First-principles data

Task: estimate the vdW-DF-C09 result for MgLaAu2Zn2 (space group #164).
Answer: cell volume per atom 19.6 Å^3/atom

In experiments on unstrained MoPt2 (Immm), the volume is 15.06 Å³/atom (diffraction).
Task: estimate the HSE06 hybrid DFT result for MoPt2 (space group #71) (-1% uniaxial strain along [010]).
Answer: cell volume per atom 14.9 Å^3/atom

Experiment gives NbPt3 (P21/m) a volume of 15.35 Å³/atom (diffraction).
Q: What does WC give for NbPt3 (space group #221)?
A: The cell volume per atom is 15.5 Å^3/atom.

Q: What does DFT (PBEsol) give for Au2AsPSe8 (space group C2)?
A: The cell volume per atom is 25.9 Å^3/atom.

Task: estimate the DFT (PBEsol) result for CsRbNa2TiTe4 (space group #3).
Answer: cell volume per atom 40.5 Å^3/atom

Q: What does DFT (PBEsol) give for Pt4S7Te (space group R3m)?
A: The cell volume per atom is 21.5 Å^3/atom.

Task: estimate the r2SCAN meta-GGA result for ZrSnO4 (space group #119).
Answer: cell volume per atom 14.1 Å^3/atom

Q: What does HSE06 hybrid DFT give for Ti2VSi2 (space group #127)?
A: The cell volume per atom is 14.2 Å^3/atom.

Q: What does MACE-MPA-0 (machine-learned potential) give for InAl2N3 (space group #119)?
A: The cell volume per atom is 12.2 Å^3/atom.

Q: What does PET-OMAD-S (machine-learned potential) give for Nb2ZnC (space group #194)?
A: The cell volume per atom is 14.2 Å^3/atom.

Q: What does r2SCAN+D3(BJ) give for TaWS2Se2 (space group #156) (+1% biaxial strain in the (0001) plane)?
A: The cell volume per atom is 20.3 Å^3/atom.

Experimentally, unstrained Li3CeBi2 (P-3m1) has a volume of 23.63 Å³/atom (200 K, diffraction).
Q: What does DFT (PBEsol) give for Li3CeBi2 (space group P-3m1) (+0.75% biaxial strain in the (10-10) plane)?
A: The cell volume per atom is 23.3 Å^3/atom.

In the lab, SrO (Fm-3m) shows a volume of 17.19 Å³/atom (298 K, diffraction).
Task: estimate the MACE-MPA-0 (machine-learned potential) result for rock-salt SrO.
Answer: cell volume per atom 17.6 Å^3/atom

Task: estimate the HSE06 hybrid DFT result for CdY2PbO6 (space group #146).
Answer: cell volume per atom 14.3 Å^3/atom

Task: estimate the TM result for Mn6N (space group #162) (+0.8% biaxial strain in the (0001) plane) (remark: doubtful: the cell isn't fully relaxed).
Answer: cell volume per atom 9.9 Å^3/atom

Q: What does HISS give for Ag5Al (space group #123)?
A: The cell volume per atom is 17.2 Å^3/atom.

Task: estimate the r2SCAN+SOC result for Sr2Mo4Si3GeC2 (space group #107).
Answer: cell volume per atom 16.7 Å^3/atom

Q: What does MACE-MPA-0 (machine-learned potential) give for LuAlTa2O8 (space group #65)?
A: The cell volume per atom is 11.8 Å^3/atom.

Task: estimate the r2SCAN+rVV10 result for Si3Ge2Sn (space group I-4m2) (at 2 GPa).
Answer: cell volume per atom 22.4 Å^3/atom

Task: estimate the DFT (PBEsol) result for LaRhTe (space group #216).
Answer: cell volume per atom 24.7 Å^3/atom

Task: estimate the PET-MAD-S 1.6 (machine-learned potential) result for Mg2SnGeAs2P2 (space group C2).
Answer: cell volume per atom 24.9 Å^3/atom

Task: estimate the r2SCAN meta-GGA result for Ge2Sc (space group #69).
Answer: cell volume per atom 18.6 Å^3/atom

Q: What does vdW-DF3-opt1 give for C2F4 (space group #14) (at 3 GPa)?
A: The cell volume per atom is 10.4 Å^3/atom.

Q: What does r2SCAN+rVV10 give for LuCo4Au (space group F-43m)?
A: The cell volume per atom is 13.7 Å^3/atom.